## Ag4AlTi [No. 65]
r²SCAN+SOC results
calculated band gap: 0.00 eV

## GeSi3VW [No. 8]
SOGGA11 results
calculated band gap: 0.00 eV

## GeSi4C5 [Cm]
HSE06 results
calculated band gap: 0.00 eV

## ordered Ga0.4Al0.6N [No. 139]
HSE06 results
calculated band gap: 3.39 eV
observed: Ga0.4Al0.6N (alloy, wurtzite, P63mc): band gap = 4.72 eV (film, 295 K, optical transmission)